Calculated properties

orthorhombic Cs2PtCl2Br2 [Pmm2, No. 25] ((001) in-plane biaxial strain of -1%) was studied in HISS, where its V/N equals 40 A^3/atom.
Experimentally, AgInTe2 (I-42d) has a volume of 33.02 Å³/atom (diffraction). Within r²SCAN, AgInTe2 [R3m] is found to have a V/N of 34 A^3/atom.
Within r²SCAN, Ba3La4O9 [R32] is found to have a calculated min. direct gap of 3.347 eV.
In the lab, IrSn2 (Fm-3m) shows a volume of 21.22 Å³/atom (diffraction). Within TM, cubic IrSn2 [Fm-3m, No. 225] is found to have a V/N of 21 A^3/atom.